Calculated properties

formula; space group; system; functional; result; lab value
hafnium titanate (HfTiO₄); P2₁2₁2, #18; -; r2SCAN+rVV10; E_form -3.6 eV per atom; HfTiO4 (orthorhombic alpha-PbO2 type, disordered, Pbcn): formation enthalpy -2034 kJ/mol, or -3.513 eV/atom (powder, 298 K, oxide-melt solution calorimetry with tabulated oxide enthalpies)
Li₅Al₄; P3̄m1, #164; -; DFT (r2SCAN); V/N 16 Å3/atom; -
TiPdPb; P4̄m2, #115; temperature: 300; DFT (r2SCAN); "τ_4ph⁻¹/τ_tot⁻¹ for heat-carrying modes (r2SCAN-BTE, T = 300 K) 14.4 %; r2SCAN BTE mean free path Λ_50 at 50% thermal conductivity accumulation at 300 K 57.4 nm"; -
Ni₂GaAl₂; P3̄m1, #164; -; DFT (PBEsol); "phonon contribution to the resistivity at T = 300 K along the best-conducting axis 4.94 μΩ-cm; ρ_max/ρ_min over crystal directions 1.63; phonon-limited electrical resistivity at 77 K from the Ziman formula 0.60 μΩ-cm; phonon-limited temperature coefficient of resistivity α (300 K) 0.391 % per K; Drude relaxation time at 300 K 29.2 fs; ħω_p (PBEsol) 5.44 eV"; -
Na₃Li₈Er₃O₁₀; C2/c, #15; (100) face; DFT (r2SCAN); E_surf 0.7 J/m^2; -
Li₆NiSc₂O₇; P1̄, #2; -; r2SCAN+rVV10; magnetic moment 0.0 Bohr magnetons per atom; -
CdZnCl₄; P4̄2m, #111; -; HSE06+D3; V/N 26 Å3/atom; -
CaTaN2; R-3m; -; DFT (r2SCAN); "minimum over directions of the r2SCAN phonon-limited resistivity ρ at 300 K 53.63 μΩ-cm; resistivity anisotropy ρ_max/ρ_min (r2SCAN) 1.84; phonon-limited resistivity at 77 K from the Ziman formula (r2SCAN) 10.62 μΩ-cm; r2SCAN relative temperature coefficient of the electron-phonon resistivity, d(ln ρ)/dT, at 300 K 0.388 % per K; Drude mean free time of electrons at 300 K from the r2SCAN functional 2.7 fs; plasma energy ħω_p (r2SCAN) 5.35 eV"; -